Calculated properties

bismuth selenide iodide (Cmc21, No. 36) by derived from perturbation theory for the dielectric response (r²SCAN) -> in-plane birefringence Δn 0.542
rubidium hydroselenide (P63mc, No. 186) by r2SCAN -> E_f -0.80 eV per atom
BaIn2Pb2 (I4/mmm, No. 139) by r2SCAN -> hyperbolic bandwidth 0.00 eV, CIE 1976 a,b chroma 1, L* 82, colour coordinate a* 0.00, b* (yellowness/blueness) -1, minimum plasma frequency over polarization directions 4.07 eV
Na2PdF4 (P21/c, No. 14) by r²SCAN+rVV10 -> calculated band gap Eg 1.51 eV
aluminium tetraoxycarbide (I-4, No. 82) by r2SCAN -> mh* along the heaviest direction 7.09 m_0, splitting between the top two valence bands at the VBM 0.47 eV, smallest splitting between the lowest and next conduction bands near the conduction band minimum 2.20 eV, minimum splitting between the top two valence bands near the VBM 0.12 eV
ZrTiN (Pmn21) by r2SCAN -> V/N 14.2 Å3/atom
NaMg4(AsO4)3 (I-42d, No. 122) by r2SCAN -> V/N 11.1 Å3/atom [lab value: volume 11.18 Å³/atom (293 K, diffraction)]
K2P2S6 (Immm) by r2SCAN -> density ρ 2.08 g/cc, signed distance to the hull of all other phases (positive above) -41 meV per atom, cohesive energy (E_coh) 3.41 eV per atom
BaLaAgBr6 (P-6) by r²SCAN+rVV10 (remark: without LO-TO splitting) -> highest phonon wavenumber at q = 0 (without LO–TO splitting) 150 cm-1
Na9Li16Lu6Ir5 (P4/mmm, No. 123) by r2SCAN -> V/N 23.9 Å3/atom
MoO2F2 (R3m) by r2SCAN -> magnetic moment 0.00 Bohr magnetons per atom
K2Sn2BiAs (Pmn21, No. 31) by r2SCAN -> calculated band gap Eg 0.36 eV
NaCdVO4 (Cmcm, No. 63) by r2SCAN (remark: without LO-TO splitting) -> highest phonon wavenumber at q = 0 (without LO–TO splitting) 900 cm-1
Sc2TlC (P63/mmc, No. 194) by r2SCAN -> r2SCAN electron-phonon resistivity at 300 K in the lowest-resistivity direction 9.34 μΩ·cm, resistivity anisotropy ρ_max/ρ_min (r2SCAN) 84.49, phonon-limited resistivity at 77 K from the Ziman formula (r2SCAN) 2.97 μΩ·cm, r2SCAN phonon-limited TCR at 300 K 0.35 % per K, Drude relaxation time at 300 K 24.7 fs, Drude plasma frequency calculated with r2SCAN 3.77 eV
Zn2(BO3)(OH) (P21, No. 4) by r2SCAN -> V/N 11.8 Å3/atom
CeReN3 (Pm-3m, No. 221) by r2SCAN -> E_f -0.90 eV per atom
potassium azide (C2/m, No. 12), gap: HSE06, wavelength: 589, thickness: 500 by r²SCAN with independent particles and HSE06's gap, where absorption reaches 1 per μm -> photon energy at which the absorption coefficient reaches 1 μm⁻¹ 5.71 eV
YAl2Si2 (P-3m1) by r²SCAN+rVV10 -> density ρ 3.33 g/cc, signed distance to the hull of all other phases (positive above) -9 meV per atom, cohesive energy (E_coh) 4.72 eV per atom, total DOS at the Fermi energy 0.31 per eV per atom
Ti2Al7C (R-3m) by r2SCAN -> magnetic moment 0.00 Bohr magnetons per atom
Pb4ZnTe5 (P3m1) by HSE06 -> calculated band gap Eg 1.28 eV
BaCaMgN2 (P3m1, No. 156) by PBEsol -> magnetic moment 0.00 Bohr magnetons per atom
Lu(BF4)F2 (P-4, No. 81) by r2SCAN -> calculated band gap Eg 7.96 eV
LiAgSn2Te3 (R3m, No. 160), gap: HSE06, wavelength: 589, thickness: 500 by r²SCAN+rVV10 with independent particles and HSE06's gap -> ion-clamped dielectric constant within the independent-particle approximation (IPA) 20.34
alpha-lithium iodate by r2SCAN (remark: without LO-TO splitting) -> highest phonon wavenumber at q = 0 (without LO–TO splitting) 816 cm-1 [lab value: highest zone-centre phonon 848 cm⁻¹ (single crystal, E1 polar mode, Raman)]